PBE gives rock-salt scandium phosphide a Poisson's ratio (Hill) of 0.230, a longitudinal wave velocity of the polycrystalline aggregate of 7.426 km/s, a S-wave velocity of the polycrystalline material of 4.396 km/s and a Debye temperature ΘD from the average sound velocity of 545.4 K. PBEsol predicts that TiHfCAs [P4/mmm] (remark: without LO-TO splitting) has an ω_max(Γ) of 484 1/cm. PBE predicts that Rh2Sr [Fd-3m, #227] has an atomic volume of 19.4 Å³ per atom. PBEsol gives ScC2 [P6/mmm, #191] an atomic volume of 8.2 Å³ per atom. PBEsol gives C15 Mg2La an electrical resistivity at 300 K of 63.7 μΩ-cm. PBE0@PBE predicts that NaSbF6 (sodium hexafluoroantimonate) [Fm-3m, #225] has a theoretical band gap of 8.50 eV. When ScSi (Cmcm) is measured, the density is 3.363 g/cm³ (X-ray) and a = 3.988, b = 9.882, c = 3.659 Å (powder, experimental cell quoted from ICSD 42946, on the paper's own axes). PBEsol predicts that CrB-type ScSi [Cmcm] has a density ρ of 3.439 g/cm^3, a ⟨dNN⟩ of 2.582 Å, a unit cell dimension a of 3.951 Å, a lattice parameter b of 9.822 Å, a unit cell dimension c of 3.636 Å and an average Sc-site bond length (15 nearest neighbors) of 3.150 Å. In experiments on BP (F-43m), the band gap is 2.0 eV (298 K). GW (G₀W₀@PBE) predicts that zinc-blende boron phosphide [F-43m, #216] has a theoretical band gap of 1.97 eV. Experimentally, unstrained BaF2 (Fm-3m) has a volume of 19.86 Å³/atom (diffraction). PBE gives cubic barium fluoride (-1.5% uniaxial strain along [110]) an atomic volume of 19.8 Å³ per atom. LDA predicts that Pb4Se3S [Pm-3m, #221] has a ΔE_mix vs. Fm-3m PbSe and Fm-3m PbS of 9.058 meV per atom. optB88-vdW gives Na (sodium) [Im-3m, #229] a D(E) averaged from about 0.2 eV below to about 0.2 eV above EF of 0.433 states/eV per atom and an average vF of 11.21 10⁵ m/s. r2SCAN predicts that WVSi4 [P4/mmm, #123] has a C33 of 514.0 GPa, a C44 of 226.1 GPa, a Drude plasma energy ħω_p averaged over directions of 3.626 eV, a Drude plasma frequency for light polarized in the basal plane of 4.011 eV, an unscreened plasma frequency along c of 2.695 eV and a bulk resistivity × MFP, directional mean of 19.17 10⁻¹⁶ Ω m². PET-OMat-S (machine-learned potential) predicts that GaAuY [P63/mmc, #194] has a bulk modulus B of 84 GPa. LDA gives Rb2O6IBr [R3m, #160] a static k value of 7.6. PBEsol gives OsSe2 (osmium diselenide) [Pa-3, #205] a bulk modulus B of 182 GPa. In experiments on PtTi3 (Pm-3n), the volume is 15.91 Å³/atom (diffraction). LDA gives Cr3Si-type PtTi3 an atomic volume of 15.0 Å³ per atom. PBE predicts that C15 CaPt2 [Fd-3m] has a heat of formation of -0.96 eV/atom. PBEsol predicts that MgZnSe2 [P63mc] has a theoretical lowest direct bandgap of 1.560 eV. EAM (force field) predicts that hcp Mg [P63/mmc] (+0.5% biaxial strain in the (0001) plane) has a strain energy of 0.256 meV per atom and a direction-averaged in-plane stress σip (positive for tension) of 0.350 GPa. PET-OMAD-S (machine-learned potential) gives Cu5Ca [P6/mmm, #191] a C44 of 47.62 GPa, a Poisson's ratio (Hill) of 0.304, a longitudinal wave velocity of the polycrystalline aggregate of 4.799 km/s, a S-wave velocity of the polycrystalline material of 2.548 km/s and a Debye temperature ΘD from the average sound velocity of 347.8 K. PET-MAD-S 1.6 (machine-learned potential) gives InScBiN3 [I4mm, #107] an atomic volume of 13.7 Å³ per atom. PET-OMat-S (machine-learned potential) gives cuprite cuprous oxide (+1.5% biaxial strain in the (001) plane, other dimensions held) a strain energy of 3.675 meV per atom and a direction-averaged in-plane stress σip (positive for tension) of 3.011 GPa. PBEsol predicts that fluorite-type Ga2Pt (+2.25% shear strain between [110] and [001]) has a frequency of the lowest Γ-point optical mode (negative values denote imaginary frequencies) of 165.1 1/cm, a λep of 0.662 and an average distance an electron travels between collisions at 300 K of 7.725 nm. r2SCAN gives Nb2CSi [P-6m2, #187] a frequency of the lowest Γ-point optical mode (negative values denote imaginary frequencies) of 155.4 1/cm, a phonon-limited basal-plane resistivity at 300 K of 50.38 μΩ-cm, an e-ph resistivity at 300 K (I ∥ c) of 119.9 μΩ-cm, a λep of 0.492 and an average distance an electron travels between collisions at 300 K of 3.747 nm.